First-principles data

When MnS [Fm-3m] is calculated with DFT (PBEsol) (remark: not the ground state; doubtful), the ΔE_f is -0.47 eV per atom. Measurements on MnS (amorphous) find a formation enthalpy of -51.1 kcal/mol (298 K, precipitated). When CuBi2O6 [P42/mnm] is calculated with SevenNet-l3i5 (machine-learned potential) (remark: without LO-TO splitting), the highest-frequency Γ mode without LO–TO splitting is 528 cm-1. We ran r²SCAN+D3(BJ) on SnSeS [P3m1, #156] and found that its effective mass of electrons is 0.34 m_e. When Al4VNbSc2Sb4 [C222, #21] (+0.8% biaxial strain in the (010) plane) is calculated with DFT (PBE), the DOS within ~0.4 eV of E_F is 0.542 states/eV per atom. When HfZrPb2O6 [P4/mmm, #123] is calculated with DFT (PBE), the lattice constant a is 4.176 Å, the lattice parameter c is 8.353 Å, the mass density is 8.893 g cm⁻³ and the mean NN distance is 2.258 Å. We ran PBE0@PBE on ZnMgSi2O6 [Cm, #8] (+2% uniaxial strain along [010]) and found that its computed smallest valence-to-conduction band gap at the same k-point is 6.307 eV. When NbTaCs2O6 [Pmm2, #25] is calculated with WC (remark: doubtful), the harmonic average of the effective mass of holes over crystal directions is 1.562 m_e. We ran PBE+U on V4TlO10 [C2/m] and found that its total magnetic moment per atom is 0.07 μB per atom. We ran DFT (PBEsol) on CsCl-type RhIn [Pm-3m, #221] and found that its volume per atom is 16.2 Å³/atom. In experiments on it, the volume is 16.32 Å³/atom (diffraction). We ran GW (G₀W₀@PBE) on ZrHfO4 [P-4m2, #115] (+2.25% shear strain between [001] and [110]) and found that its computed smallest valence-to-conduction band gap at the same k-point is 6.000 eV. When AgBS2 [I-42d, #122] is calculated with DFT (PBE), the effective mass of electrons is 0.38 m_e. We ran DFT (PBE) on Ni4PrB [P6/mmm, #191] and found that its ΔE_f is -0.41 eV per atom. When FeNi [R-3m, #166] is calculated with PET-OMat-S (machine-learned potential), the ΔE_f is 0.02 eV per atom. When a sheet of MnBi2Se4 is calculated with DFT (PBEsol), the maximum spin magnetic moment on a single atom is 4.233 μ_B. When V4MoP5 [R-3m, #166] (at 8 GPa) is calculated with DFT-LDA, the volume per atom is 13.0 Å³/atom. We ran RPBE on Co8GeSi3 [Pm, #6] and found that its DOS within ~0.4 eV of E_F is 0.956 states/eV per atom, its spin polarization ratio near the Fermi energy is -6.93 % and its maximum spin magnetic moment on a single atom is 0.411 μ_B. We ran PBE+D3 on rhombohedral Sb [R-3m, #166] and found that its volume per atom is 31.4 Å³/atom. When it is measured, the volume is 30.21 Å³/atom (299 K, diffraction). We ran r2SCAN meta-GGA on TiCa3CAs2 [P-6m2, #187] and found that its volume per atom is 23.3 Å³/atom. When K2AgGaF6 [Fm-3m] is calculated with DFT (PBEsol), the mass density is 3.935 g cm⁻³ and the lattice constant a is 8.546 Å. We ran DFT (PBEsol) on M'-TaYO4 [P2/c, #13] and found that its volume per atom is 12.0 Å³/atom. Experiment gives TaYO4 (P2/c) a volume of 12.22 Å³/atom (diffraction). When PdPtSi [F-43m, #216] is calculated with DFT-LDA, the volume per atom is 14.8 Å³/atom. We ran DFT (PBE) on AgCu3NiCo3 [P-6m2, #187] and found that its total magnetic moment per atom is 0.66 μB per atom. When Nb2ScKO6 [Amm2, #38] (on the lattice of KScTi2O6) is calculated with r2SCAN meta-GGA, the computed band-gap energy is 0.00 eV. When zinc-blende InP [F-43m, #216] is calculated with GFN1-xTB (tight binding) (remark: without LO-TO splitting), the highest-frequency Γ mode without LO–TO splitting is 333 cm-1. In the lab, it shows a highest zone-centre phonon of 302 cm⁻¹ (zinc blende, confocal micro-Raman).